At the the study of a defect in HSE06 (with r2SCAN's lattice and size correction) level, interstitial Si in Ga2MoO6 in P42/mnm shows a HSE06 depth of the defect's deepest level from the nearer band edge of 0.10 eV.
According to DFT-r2SCAN, TbRhPb in P-62m (remark: 4f levels left out) has a computed electronic band gap of 0.0 eV.
According to DFT-r2SCAN, gamma-TiCu has a cell volume per atom of 14 Å³/atom. In the lab, it shows a volume of 14.22 Å³/atom (diffraction).
According to DFT-r2SCAN, CeFeGe₃ in I4mm has a cell volume per atom of 19 Å³/atom.
At the DFT-HSE06 level, BaLa₄Ti₄O₁₅ in P3c1 shows a computed electronic band gap of 4.5 eV. Experiment gives BaLa4Ti4O15 (P-3c1) a band gap of 3.85 eV (powder, diffuse reflectance onset).
At the DFT-HSE06 level, chalcopyrite BeGeAs₂ shows a computed lowest direct bandgap of 1.71 eV.
At the DFT-r2SCAN level, a Ca₂Pd₂Sb(010) slab in C2/c shows a vacuum work function of 3.5 eV.
At the DFT-r2SCAN level, the dilute limit of Mg doping in Co₂₁Sn₂B₆ in Fm-3m shows a dissolution energy of magnesium of -0.18 eV, a ΔH_sol(Mg) at saturation of 0.21 eV and a ΔV per Mg atom of 3.7 Å^3.
At the r2SCAN+rVV10 level, the (0001) surface of Mg2Ga2Se2S3 in P-3m1 shows an IP of 5.7 eV.
At the r2SCAN+rVV10 level, an In₂Zr₃Te₆(10-1) slab in C2/m shows a surface energy of 0.4 J m⁻².
According to r2SCAN+rVV10, the neutral Va_Te defect in ZnBe₄Te₅ in I-4 has a change in net spin moment caused by a single vacancy of 0.00 μB.
According to DFT-PBEsol, TiCoSi in Pnma has a heat of formation of -0.9 eV atom⁻¹.
According to derived from a search for surface states (r2SCAN+rVV10), AgCu₃Al₄Se₈ in P1 (remark: may differ on a face or cut of like energy) has a fraction of the bulk semilocal band gap retained at the surface of 100 %.
At the RPBE level, the (101) surface of ErZn12 in I4/mmm (remark: relaxed again to a volume 9% larger than its try's) shows a RPBE ΔE_ads(*H) of 0.08 eV.
At the DFT-r2SCAN level, a neutral Fe vacancy in Fe3Ni4Ga in P4/mmm shows a change in net spin moment caused by a single vacancy of -3.2 μB.
At the DFT-r2SCAN level, a Bi₂MgSnO₆(10-1) slab in P2₁/c shows a surface energy of 0.9 J m⁻².
At the DFT-r2SCAN level, a Tc₃Fe₂Si₃(0001) slab in P6₃/mcm shows a vacuum work function of 4.3 eV.
According to DFT-r2SCAN, the Sᵢ defect in BaPtSi₂ in Pmmn has a S binding energy (one added atom) of 0.30 eV, a change in cell volume induced by one extra sulfur atom of 29.5 Å^3 and a change in total magnetic moment of the cell on adding one S atom of 0.00 μB.
According to DFT-r2SCAN, CaMn₃Al₉ in C2/m has a crystallographic density D_x of 3.57 g/cc, an energy relative to competing phases of 3 meV atom⁻¹, a cohesive energy E_c of 3.66 eV atom⁻¹ and a density of states at the Fermi level of 0.39 per eV per atom.
According to a learned potential, on slabs that it relaxed and DFT didn't, Y₂Mo₃Ge₄ in Pnma has a ⟨γ⟩_Wulff (MLIP-relaxed slabs, not DFT-relaxed) of 1.92 J m⁻², a relative area of the predominant {hkl} family on the equilibrium crystal shape (ECS), from MLIP-optimized slabs without DFT reoptimization of 18 %, a flatness of the Wulff polyhedron based on surface slabs relaxed only with a machine-learned force field of 1.027, an equilibrium morphology elongation (slabs optimised with an ML potential, not with DFT) of 1.04 and a sphericity of the equilibrium crystal shape from slabs relaxed with a machine-learning potential rather than DFT of 0.96.
According to DFT-r2SCAN, Hf₁₅PtC₈N₈ in P1 has a G-modulus of 169 GPa and a Young's modulus (Y) of 412 GPa.
According to DFT-r2SCAN, a Ti₂W(11-20) slab in P-3m1 has a vacuum work function of 4.5 eV.
At the DFT-HSE06 level, CaGe(BO₃)₂ in R-3 shows a computed electronic band gap of 6.7 eV.
At the the study of a defect (r2SCAN+rVV10, along one configuration coordinate) level, the Be_As defect in monoclinic arsenic(III) selenide in P2₁/c shows a defect luminescence FWHM at room temperature of 0.29 eV and a HR factor of the defect of 10.7.